Computed values

Task: estimate the DFT-r2SCAN result for NaCl-type zirconium monoarsenide (remark: doubtful: it includes the strain energy of another functional's geometry).
Answer: E_form -1.28 eV/atom

Q: What does DFT-PBE give for In2Ga2SbAs3 (R3m)?
A: The volume is 28.3 Å³ per atom.

Q: What does PET-OMat-S (machine-learned potential) give for ruthenium oxide (P4_2/mnm) (P = 6 GPa) (remark: without LO-TO splitting)?
A: The ω_max(Γ) is 707 cm-1.
Experimentally, RuO2 (rutile, P42/mnm) at ambient pressure has a highest zone-centre phonon of 716 cm⁻¹ (single crystal, B2g, highest of Raman-active modes only, Raman scattering).

Q: What does SCAN give for ordered Ga0.5Al0.5N (P3m1) (P3m1-ordered, unlike-pair fraction 12%) (remark: doubtful: it includes the strain energy of another functional's geometry)?
A: The E_form is -1.09 eV/atom.

Q: What does PET-OMAD-S (machine-learned potential) give for Ba2TiSbS6 (P-3m1)?
A: The E_form is -1.30 eV/atom.

Q: What does DFT-PBE give for silver hydrogen fluoride (R-3m) (remark: doubtful)?
A: The hole effective mass (harmonic mean over directions) is 4.975 m0.

Q: What does SevenNet-l3i5 (machine-learned potential) give for Ru2CoPdSi8 (R3m)?
A: The E_form is -0.39 eV/atom.

Task: estimate the GFN1-xTB (tight binding) result for ordered Sn0.25Ge0.75 (P-3m1).
Answer: lowest q = 0 optical phonon frequency ν_opt (minus sign if imaginary) 29.36 cm-1

Q: What does DFT-PBEsol give for Ti3CN2 (I4/mmm) (same cell size and shape as Hf3CN2)?
A: The ρλ figure of merit for c-axis transport is 18.31 10⁻¹⁶ Ω m².

Q: What does DFT-PBEsol give for CoNiGeSi (P4mm) (remark: doubtful)?
A: The density of states N(E) averaged over approximately EF ± 0.2 eV is 0.492 states/eV per atom.

Task: estimate the MACE-MPA-0 (machine-learned potential) result for ordered Hf0.25Zr0.5Ti0.25O2 (I-4).
Answer: volume 11.4 Å³ per atom

Task: estimate the PBE+D3(BJ) result for AlB3N4 (Pmm2) (P = 4.5 GPa).
Answer: volume 9.0 Å³ per atom

Q: What does SCAN give for scandium orthoaluminate (R3c) (+2% axial strain in the [1-100] direction)?
A: The hole effective mass (harmonic mean over directions) is 1.070 m0.

Task: estimate the revPBE result for In2AlGaO6 (R3) (-1% biaxial strain in the (0001) plane).
Answer: strain energy 2.807 meV atom⁻¹ and half-trace of the in-plane stress tensor (compression negative) -4.025 GPa

Q: What does DFT-r2SCAN give for ordered Ta0.5Nb0.5C (C2/m) (+0.8% axial strain in the [001] direction)?
A: The longest Ta–X distance (X = first-shell neighbor) is 2.240 Å and the mean strain normal to the load axis is -0.196 %.

Q: What does DFT-HSE06 give for an atomically thin sheet of ordered GaTe0.5Se0.5?
A: The computed Eg^dir is 2.092 eV.

Q: What does PW91 give for tetragonal molybdenum(IV) oxide (remark: doubtful: it includes the strain energy of another functional's geometry)?
A: The E_form is -1.81 eV/atom.
Measurements on it find a formation enthalpy of -130 kcal/mol (tetragonal, TiO2 type, 298 K).

Q: What does SevenNet-l3i5+D3(BJ) (machine-learned potential) give for In8Te3Se3S2 (Pm) (+2% biaxial strain in the (001) plane)?
A: The volume is 31.8 Å³ per atom.

Q: What does GFN1-xTB (tight binding) give for ordered In0.4Ga0.2Al0.4P (Cm) ((001) in-plane biaxial strain of -3%)?
A: The volume is 22.6 Å³ per atom.

Q: What does PW91 give for MnIr2NiAl4 (Cmmm) (same cell size and shape as MnCo2NiAl4)?
A: The density of states N(E) averaged over approximately EF ± 0.4 eV is 0.411 states/eV per atom, the DOS spin polarization near EF is -27.59 % and the largest local magnetic moment (spin contribution) is 0.949 Bohr magnetons.

Task: estimate the DFT-PBE result for LiMn2Te4 (Fd-3m) (without spin polarization) (remark: doubtful).
Answer: density of states N(E) averaged over approximately EF ± 0.4 eV 1.697 states/eV per atom and energy referenced to the solution from a ferromagnetic initial guess 1118 meV per Mn atom

Q: What does DFT-PBE give for ordered Mg0.8Zn0.2S (C2/m)?
A: The E_form is -1.24 eV/atom.

Task: estimate the RPBE result for CdSnSe2 (P4/nmm) (remark: doubtful: it includes the strain energy of another functional's geometry).
Answer: E_form -0.29 eV/atom

Task: estimate the DFT-PBEsol result for SrFePt (Imma) (uniaxial [100] strain of +2.4%, laterally clamped).
Answer: density of states N(E) averaged over approximately EF ± 0.2 eV 0.828 states/eV per atom, DOS spin polarization near EF -57.74 %, largest local magnetic moment (spin contribution) 2.669 Bohr magnetons, strain energy 4.923 meV atom⁻¹ and longitudinal stress in uniaxial tension (+) or compression (−) 3.388 GPa

Task: estimate the rev-vdW-DF2 result for boric oxide (R-3c) ((0001) biaxial strain, ε∥ = +3%, ε⊥ = 0).
Answer: computed Eg^dir 4.649 eV

Task: estimate the DFT-r2SCAN result for In2AsBi (P-4m2).
Answer: cell length a 5.697 Å, c-axis lattice parameter 3.263 Å, mass per unit volume 8.052 g/cm³ and average nearest-neighbor distance 2.934 Å

Task: estimate the PET-MAD-S 1.6+D3(BJ) (machine-learned potential) result for wurtzite GeC (P63mc) (started as wurtzite).
Answer: volume 11.8 Å³ per atom

Q: What does PET-OMAD-S (machine-learned potential) give for titania (anatase) (P = 4 GPa)?
A: The volume is 11.1 Å³ per atom.
Experimentally, TiO2 (I41/amd) at ambient pressure has a volume of 11.37 Å³/atom (298 K, diffraction).

Task: estimate the PET-OMAD-S (machine-learned potential) result for ScGe2TaS6 (Fm-3m) (remark: without LO-TO splitting).
Answer: ω_max(Γ) 499 cm-1

Q: What does PW91 give for boron nitride (F-43m)?
A: The computed Eg^dir is 8.891 eV.
As measured, BN (hexagonal (h-BN), P63/mmc) has a smallest direct gap of 6.45 eV (film, doped, 300 K, photocurrent excitation spectroscopy).

Task: estimate the DFT (LDA) result for Cu3TaSe2S2 (Cmm2) ((001) in-plane biaxial strain of +1%).
Answer: computed Eg^dir 2.070 eV

Q: What does revPBE give for ordered Ge0.75Si0.25O2 (Cmmm)?
A: The computed bandgap energy is 2.19 eV.